First-principles data

compound & space group & system & observed & theory & remark & calculated band gap [eV] \\
\hline
Pd2AgZn & Fm-3m & at 4 GPa & - & r2SCAN meta-GGA & - & 0.00 \\
delta-TaNO & - & (001) plane strained biaxially by -0.75% & unstrained TaNO (P21/c): band gap = 2.5 eV & B3LYP & - & 2.60 \\
La6MnZnN2 & I4/mmm & -1.2% biaxial strain in the (110) plane & - & DFT (PBEsol) & - & 0.00 \\
trigonal Al5Ru & P-3m1, trigonal & - & - & DFT (PBEsol) & - & 0.00 \\
tetragonal cadmium tin phosphide (CdSnP2) & I-42d, tetragonal & in the ZnSnP2 lattice & unstrained CdSnP2 (I-42d): band gap = 1.2 eV & HSE06 hybrid DFT & - & 1.87 \\
monoclinic RuGe2 & C2/m, monoclinic & pressure: 15 GPa & - & DFT (PBEsol) & - & 0.00 \\
tetragonal Pd2PtSc & P4/mmm, tetragonal & pressure: 5 GPa & - & HSE06 hybrid DFT & - & 0.00 \\
Sn2O3 & C2/m & - & - & HSE06 hybrid DFT & - & 2.00 \\
Y2AlGaW2O12 & P-3 & - & - & HSE06 hybrid DFT & - & 4.79 \\
trigonal ordered In0.5Ga0.5S & P3m1, trigonal & - & - & HSE06+D3(BJ) & - & 1.94 \\
Cd2Hg2SeTe3 & P3m1 & - & - & HSE03 & - & 0.00 \\
GaAl3N4 & Amm2 & -1.5% biaxial strain in the (001) plane, other dimensions held & Al0.75Ga0.25N (alloy, wurtzite, P63mc): band gap = 5.25 eV (film, 300 K, deep-UV photoluminescence) & HLE17 & - & 4.08 \\
orthorhombic Ni2AuCa2 & Immm, orthorhombic & - & - & TM & - & 0.00 \\
hexagonal yttrium nitride (YN) & P6_3/mmc, hexagonal & under +4.5% shear between [1-100] and [11-20] & unstrained YN (Fm-3m): band gap = 1.5 eV & HSE06 hybrid DFT & - & 1.68 \\
orthorhombic magnesium aluminate (MgAl2O4) & Imma, orthorhombic & - & - & DD-RSH-CAM & - & 8.86 \\
hexagonal InRuMg2 & P6_3/mmc, hexagonal & - & - & DFT (PBEsol) & - & 0.00 \\
In3AlP3As & Amm2 & - & - & DFT-LDA & - & 0.65 \\
cubic NbCsF3 & Pm-3m, cubic & - & - & HSE06 hybrid DFT & doubtful: a missing or small moment may come from starting with too little spin, or none & 0.00 \\
Zr5Li & P4/mmm & - & - & r2SCAN+SOC & - & 0.00 \\
trigonal K3ClBr2 & P-3m1, trigonal & - & - & DD-r2SCANH & - & 7.80 \\
cubic V4WZr & F-43m, cubic & - & - & HSE06 hybrid DFT & - & 0.00 \\
tetragonal LiAg2SbTe4 & I-42m, tetragonal & - & - & HSE06 hybrid DFT & - & 0.80 \\
cubic MoTa2Nb & Fm-3m, cubic & in the NbW2Mo lattice & - & HSE12s+SOC & - & 0.00 \\
trigonal PbSnHfBa3O9 & P3m1, trigonal & - & - & TASK & - & 2.46 \\
NbAsS & Immm & - & - & TM & - & 0.00 \\
trigonal AlGa2BSb4 & P3m1, trigonal & - & - & r2SCAN+SOC & - & 0.00 \\
tetragonal AlYSc2N4 & P4mm, tetragonal & - & - & LDA (VWN) & - & 0.00 \\
monoclinic ordered Ca2AuAs0.5P0.5 & P2/m, monoclinic & - & - & HSE06 hybrid DFT & - & 0.38 \\
YCu2Al3 & P6/mmm & - & - & AM05 & - & 0.00 \\
rhombohedral Ba3Sb2O8 & R-3m, rhombohedral & in the Ba3As2O8 lattice & - & DSH+SOC & - & 6.38 \\
rhombohedral ordered Mg0.5Zn0.5Te & R3m, rhombohedral & - & - & HSE06 hybrid DFT & - & 2.27 \\
tetragonal potassium orthovanadate (K3VO4) & I-42m, tetragonal & +2% biaxial strain in (001), no Poisson relaxation & - & HSE06 hybrid DFT & - & 5.03 \\